According to PET-OMAD-S (machine-learned potential), Ir5In (space group P-62m) has a bulk modulus of 276 GPa. According to MACE-MPA-0 (machine-learned potential), rhombohedral Zr2CO (space group R-3m) has a minimum optical phonon frequency ω_min at the Γ point (imaginary modes negative) of 137.6 cm^-1. At the GW (G0W0 from r2SCAN) level, Be2SnSiAs4 (space group I-4) (-1.6% biaxial strain in the (110) plane) shows a theoretical smallest valence-to-conduction band gap at the same k-point of 1.386 eV. According to r2SCAN, rhombohedral Pb2Cd2SeTe3 (space group R3m) has a cell volume per atom of 39 Å³/atom. According to MACE-MPA-0 (machine-learned potential), Sr2VWO6 (space group Fm-3m) (remark: not the ground state) has a minimum optical phonon frequency ω_min at the Γ point (imaginary modes negative) of -137.4 cm^-1. At the PBEsol level, orthorhombic SbGa2NAs2 (space group Imm2) (remark: without LO-TO splitting) shows a maximum zone-center phonon frequency (no LO-TO splitting) of 371 cm^-1. According to PBEsol, hexagonal TiScB4 (space group P6/mmm) has a minimum optical phonon frequency ω_min at the Γ point (imaginary modes negative) of 289.7 cm^-1, a total EPC strength λ of 0.231 and an electronic mean free path at room temperature of 18.42 nm. At the LDA level, tetragonal CuCo2Ti3 (space group P4/mmm) (under biaxial strain of +3% in the (001) plane, other dimensions fixed) shows a density of states N(E) averaged over approximately E_F ± 0.2 eV of 1.258 states/eV per atom and a largest local spin magnetic moment μ_spin of 0.000 μB. According to PBEsol, trigonal GaScYN3 (space group P3m1) has an E_f of -1.3 eV per atom. According to HISS, B2 InRh (-1.6% (110) biaxial strain) has a density of states N(E) averaged over approximately E_F ± 0.2 eV of 0.388 states/eV per atom, an average Fermi velocity of 5.515 10⁵ m/s, a strain-induced change in total energy of 8.251 meV per atom and an average of the two in-plane principal stresses (tension taken as positive) of -5.080 GPa. According to r2SCAN+D3(BJ), trigonal Zr3S5Te (space group P3m1) (uniaxial strain ∥ [11-20]: +3%, transverse dimensions constant) has a minimum optical phonon frequency ω_min at the Γ point (imaginary modes negative) of 20.21 cm^-1. At the r2SCAN level, CaO (under biaxial strain of +2% in the (110) plane, other dimensions fixed) (remark: without LO-TO splitting) shows a maximum zone-center phonon frequency (no LO-TO splitting) of 271 cm^-1. When unstrained CaO (Fm-3m) is measured, the highest zone-centre phonon is 311 cm⁻¹.